First-principles data

Q: What does DFT (PBEsol) give for RuNiSi4 (space group P4/mmm, #123)?
A: The N(E) within ~0.2 eV of EF is 0.352 states/eV per atom, the GH is 49.20 GPa, the Young's modulus E in the Hill approximation is 134.6 GPa, the elastic tensor component C11 is 223.4 GPa, the elastic tensor component C12 is 120.5 GPa and the elastic tensor component C13 is 155.1 GPa.

Q: What does DFT (PBEsol) give for TiMo3 (space group Cmmm, #65)?
A: The N(E) within ~0.2 eV of EF is 0.873 states/eV per atom, the average Fermi velocity is 4.550 10⁵ m/s, the GH is 93.54 GPa, the Young's modulus E in the Hill approximation is 247.2 GPa, the ħω_p (directional average) is 6.650 eV and the directionally averaged resistivity–mean free path product is 6.770 10⁻¹⁶ Ω m².

Q: What does DFT (PBE) give for B1 tantalum monocarbide?
A: The N(E) within ~0.2 eV of EF is 0.321 states/eV per atom, the average Fermi velocity is 9.430 10⁵ m/s, the ħω_p (directional average) is 8.169 eV and the directionally averaged resistivity–mean free path product is 7.051 10⁻¹⁶ Ω m².
Experiment gives it a plasma energy of 7.9 eV (fit to optical phase data).

Task: estimate the PBE+SOC result for face-centered cubic palladium.
Answer: N(E) within ~0.2 eV of EF 2.074 states/eV per atom and average Fermi velocity 2.800 10⁵ m/s

Q: What does LAK give for C15 CaAl2 (space group Fd-3m, #227)?
A: The N(E) within ~0.2 eV of EF is 0.406 states/eV per atom.

Task: estimate the DFT (PBE) result for Nb2AlC MAX phase (space group P6_3/mmc, #194) (-4.5% biaxial strain in the (10-10) plane, other dimensions held).
Answer: N(E) within ~0.2 eV of EF 0.356 states/eV per atom

Task: estimate the DFT (PBEsol) result for MgAgSb (space group F-43m).
Answer: N(E) within ~0.2 eV of EF 0.163 states/eV per atom, average Fermi velocity 7.229 10⁵ m/s, GH 22.57 GPa, Young's modulus E in the Hill approximation 60.91 GPa, elastic tensor component C11 82.96 GPa and elastic tensor component C12 59.64 GPa
Measurements on MgAgSb (I-4c2) find a Young's modulus of 55 GPa (polycrystal, nanostructure, indentation).

Task: estimate the DFT (r2SCAN) result for hexagonal ReB2 (space group P63/mmc).
Answer: N(E) within ~0.2 eV of EF 0.198 states/eV per atom

Q: What does PW91 give for rocksalt zirconium monocarbide?
A: The N(E) within ~0.2 eV of EF is 0.151 states/eV per atom and the average Fermi velocity is 5.620 10⁵ m/s.

Q: What does DFT (PBE) give for TiMoC (space group I-4m2)?
A: The N(E) within ~0.2 eV of EF is 0.609 states/eV per atom.

Q: What does DFT (PBEsol) give for NiPd (space group I4_1/amd, #141) (on the lattice of NiCu)?
A: The N(E) within ~0.2 eV of EF is 1.362 states/eV per atom, the average Fermi velocity is 2.844 10⁵ m/s, the spin polarisation in the vicinity of the Fermi level is -67.48 % and the max. atomic spin moment ms is 0.719 Bohr magnetons.

Task: estimate the DFT (LDA) result for TiMo2 (space group P-3m1, #164).
Answer: N(E) within ~0.2 eV of EF 0.985 states/eV per atom, average Fermi velocity 4.155 10⁵ m/s, GH 75.15 GPa, Young's modulus E in the Hill approximation 203.2 GPa, elastic tensor component C11 329.0 GPa and elastic tensor component C12 171.1 GPa